Simulation summary

crystal, space group, case, method, remark, result, observed
KMoO₆Ta, Ima2, no spin, r2SCAN, -, formation energy -2.6 eV/atom, -
ordered CuAlSe₀.₅S₁.₅, C2, -, HSE06, -, theoretical band gap 2.9 eV, -
BiZr₂, I4/mmm, -, PBE, -, density 9.01 g/cm³; energy above competing phases -10 meV/atom; cohesive energy 5.31 eV/atom; states at Fermi level 0.87 per eV per atom, -
H₆LiMgNi₂, Fm-3m, -, r2SCAN, -, formation energy -0.3 eV/atom, -
MnRbS₄Ta, Ama2, -, r2SCAN+rVV10, -, largest atomic moment 4.15 μB; magnetisation 0.00 T; lead of parallel spins over the best other order -7 meV per magnetic atom, -
BaO₄Ra₃, P-6m2, -, HSE06, -, theoretical least direct gap 3.68 eV, -
Li2MgSiSe4, Pmn21, -, DD-r2SCANH with spin-orbit coupling, -, theoretical band gap 4.3 eV, -
chalcopyrite MgSiP2, I-42d, -, r2SCANh, -, theoretical band gap 2.1 eV, band gap 2.2 eV
LiV2Br6, Fdd2, -, r2SCAN+U, -, net magnetic moment 0.6 μB/atom, -
Ac2AlMoO6, Fm-3m, -, r2SCAN, -, formation energy -3.2 eV/atom, -
Ba₃CuNiO₅, Pmmn, -, r2SCAN+U, -, largest atomic moment 1.62 μB; magnetisation 0.00 T; lead of parallel spins over the best other order -390 meV per magnetic atom, -
CuF₆NiRb₂, P4/mbm, -, r2SCAN+U, -, largest altermagnetic splitting 0.20 eV; mean altermagnetic splitting 0.047 eV; lead of the best altermagnetic order over the best other 3.8 meV per magnetic atom, -
GaAl2P3, P3m1, -, r2SCANh, -, theoretical band gap 2.2 eV, -
Al₃HTe₄, Cm, no spin, HSE06, -, formation energy -0.5 eV/atom, -
LuInTe2, R-3m, -, HSE06, -, theoretical band gap 0.3 eV, -
La4Fe2As3O4, I4/mmm, -, r2SCAN, -, density 6.25 g/cm³; energy above competing phases 27 meV/atom; cohesive energy 5.82 eV/atom; states at Fermi level 0.19 per eV per atom, -
Br₆CoCr₂, Pnn2, -, r2SCAN+U+rVV10, -, volume 25 Å³/atom, -
Zr2W3B14, P-6m2, -, r2SCAN, -, formation energy -0.5 eV/atom, -
BeK₄P₂, C2/m, -, r2SCAN+rVV10, -, volume 29 Å³/atom, BeK4P2 (R-3m): volume 32.36 Å³/atom (diffraction)
Pd₃Si₂Sr, Imma, -, r2SCAN, -, formation energy -0.8 eV/atom, -
CaYTi2O6, Imm2, -, r2SCAN, -, volume 11 Å³/atom, -
Th6ZnGe2, I4/mcm, -, r2SCAN, -, net magnetic moment 0.0 μB/atom, -
CuIn₅S₄Se₄, F-43m, -, r2SCAN+rVV10, -, density 5.48 g/cm³; energy above competing phases 12 meV/atom; cohesive energy 3.57 eV/atom; states at Fermi level 0.04 per eV per atom, -
NiFeO2F, Pnma, -, r2SCAN+rVV10, -, volume 10 Å³/atom, -
F₃IrO, Cc, -, r2SCAN, -, net magnetic moment 0.0 μB/atom, -
CaPd2Si, R-3m, -, r2SCAN, -, net magnetic moment 0.0 μB/atom, -
Bi₂O₃, Pnma, -, HSE06, -, theoretical least direct gap 3.34 eV, "Bi2O3 (β, tetragonal, P-421c): band gap 2.58 eV"
Ag2Se, R32, -, PBE, -, volume 37 Å³/atom, "Ag2Se (P212121): volume 19.86 Å³/atom (290 K, diffraction)"
ClCrO, Pmmn, -, r2SCAN+rVV10, the magnetic order is undecided, largest atomic moment 2.44 μB; magnetisation 0.74 T; lead of parallel spins over the best other order 0.0 meV per magnetic atom, -
PbGeS3, Cmce, -, r2SCAN, -, formation energy -0.5 eV/atom, -
FeKO₂, I-4, -, r2SCAN+U, -, density 3.31 g/cm³; energy above competing phases 81 meV/atom, -
BeSi₃Ta₂Zr₃, P6₃/mcm, no spin, r2SCAN, -, formation energy -0.7 eV/atom, -